{"compound": "Co2AuIn", "space_group": "P4/mmm", "method": "DFT (LDA)", "magnetic moment per atom [μB/atom]": 0.44}
{"compound": "Co2FeAl", "space_group": "Fm-3m", "system": "-3.6% uniaxial strain along [001]", "method": "DFT-PBEsol", "magnetic moment per atom [μB/atom]": 1.23, "measured": "unstrained Co2FeAl (Fm-3m): saturation moment per atom = 1.35 μB (polycrystal, 4.2 K, SQUID magnetometry)"}